DFT results

compound  symmetry  system  method  result  lab value
Au2KPSe4  I222  1.5 GPa  HSE  cell volume per atom 27.1 Å^3/atom  -
Pb2SrO2F2  C2/m  -  rVV10  E_form -2.34 eV/atom  -
ZnTe (zinc telluride)  P6422  -  r²SCAN  cell volume per atom 25.9 Å^3/atom  ZnTe (F-43m): volume 28.08 Å³/atom (diffraction)
Hf5TiS6  P-62m  -1% biaxial strain in the (0001) plane  PET-OMAD-S (machine-learned potential)  lowest ω_opt(Γ) (< 0 if imaginary) 126.7 1/cm  -